{"formula": "monoclinic Y4N2Se2S", "sg": "C2/m", "xc": "r²SCAN", "cell volume per atom [A^3/atom]": 22}
{"formula": "monoclinic VCrF7", "sg": "P2_1/c", "xc": "r²SCAN+U+rVV10", "cell volume per atom [A^3/atom]": 12}
{"formula": "orthorhombic Na2SeI6", "sg": "Fddd", "xc": "r²SCAN+rVV10", "cell volume per atom [A^3/atom]": 38}
{"formula": "orthorhombic AgCaSrF5", "sg": "Cmcm", "xc": "r²SCAN", "cell volume per atom [A^3/atom]": 15}
{"formula": "monoclinic MoFeO3", "sg": "C2/m", "xc": "r²SCANh", "cell volume per atom [A^3/atom]": 11}
{"formula": "triclinic PtNiGeO5", "sg": "P1", "xc": "r²SCAN+U", "cell volume per atom [A^3/atom]": 11}
{"formula": "InSe", "sg": "I4/mcm", "xc": "r²SCAN+rVV10", "cell volume per atom [A^3/atom]": 28}
{"formula": "Pt3GeSe5", "sg": "Cm", "xc": "r²SCAN+rVV10", "cell volume per atom [A^3/atom]": 21}
{"formula": "triclinic VCrAgO4", "sg": "P-1", "xc": "r²SCAN+U", "cell volume per atom [A^3/atom]": 13}
{"formula": "tetragonal RuAu2O6", "sg": "P-4n2", "xc": "r²SCAN", "cell volume per atom [A^3/atom]": 13}
{"formula": "triclinic V2Nb3Ge", "sg": "P1", "xc": "r²SCAN", "cell volume per atom [A^3/atom]": 16}
{"formula": "layered hexagonal AlN", "xc": "r²SCAN", "cell volume per atom [A^3/atom]": 10, "observed": "AlN (P63mc): volume 10.43 Å³/atom (diffraction)"}
{"formula": "orthorhombic Al2Fe2Ba2Li4As5P", "sg": "Pmm2", "xc": "r²SCAN", "cell volume per atom [A^3/atom]": 20}
{"formula": "cubic AlBa2AtO6", "sg": "Fm-3m", "xc": "r²SCAN", "cell volume per atom [A^3/atom]": 14}
{"formula": "orthorhombic Ga6Ni4Fe", "sg": "Immm", "xc": "r²SCAN", "cell volume per atom [A^3/atom]": 13}
{"formula": "triclinic SnHf2O5", "sg": "P-1", "xc": "r²SCAN+rVV10", "cell volume per atom [A^3/atom]": 14}
{"formula": "orthorhombic Sn2PdNb2", "sg": "Pnma", "xc": "r²SCAN", "cell volume per atom [A^3/atom]": 20}
{"formula": "tetragonal Th3La2", "sg": "I4/mmm", "xc": "r²SCAN+rVV10", "cell volume per atom [A^3/atom]": 32}
{"formula": "Au5VO4", "sg": "I-4m2", "xc": "r²SCAN+U", "cell volume per atom [A^3/atom]": 15}
{"formula": "tetragonal BeGeAs2", "sg": "I-42d", "xc": "r²SCAN+rVV10", "cell volume per atom [A^3/atom]": 20}
{"formula": "orthorhombic LiRbCl2", "sg": "Cmcm", "xc": "PBE0", "cell volume per atom [A^3/atom]": 27}
{"formula": "monoclinic CoCuF3", "sg": "P2_1/m", "xc": "r²SCAN+U", "cell volume per atom [A^3/atom]": 12}
{"formula": "trigonal Ag3B2", "sg": "P-3", "xc": "r²SCAN", "cell volume per atom [A^3/atom]": 14}
{"formula": "orthorhombic WTi2CoN5", "sg": "Cmc2_1", "xc": "r²SCAN", "cell volume per atom [A^3/atom]": 11}